Computed values

Al3Ti6C2N [Cm, no. 8], -2.4% biaxial strain in the (010) plane by DFT-PBEsol => average volume per atom 12.9 A^3/atom
PbRhNb [F-43m, no. 216] by rSCAN => average volume per atom 20.4 A^3/atom
Sn2Cs2Te5S [P1, no. 1] by DFT-r2SCAN => average volume per atom 42.3 A^3/atom
SnGeSeTe [P4mm], at 4.5 GPa by DFT-HSE06 => average volume per atom 25.7 A^3/atom
Cd2Ni3Si [R-3m] by SevenNet-0 (machine-learned potential) => average volume per atom 14.1 A^3/atom
KPrS2 [R-3m] by DFT-PBEsol => average volume per atom 26.8 A^3/atom; vs experiment: volume = 27.77 Å³/atom (302 K, diffraction)
Sr3PbSe4 [Pmmm] by rev-vdW-DF2 => average volume per atom 30.2 A^3/atom
RuLaCa2O6 [P-1, no. 2] by DFT-r2SCAN (remark: not the ground state) => average volume per atom 13.9 A^3/atom
ZnTi [P4/nmm] by PET-OMAD-S (machine-learned potential) => average volume per atom 15.1 A^3/atom
MgIn2O4 [P21/m] by PBEsol+D3(BJ) => average volume per atom 13.1 A^3/atom
rock-salt ZrC [Fm-3m, no. 225], +1% uniaxial strain along [111] by DFT-HSE06 => average volume per atom 13.0 A^3/atom; vs experiment: unstrained ZrC (Fm-3m): volume = 12.98 Å³/atom (298 K, diffraction)
PtGeSi [F-43m, no. 216] by TM => average volume per atom 16.5 A^3/atom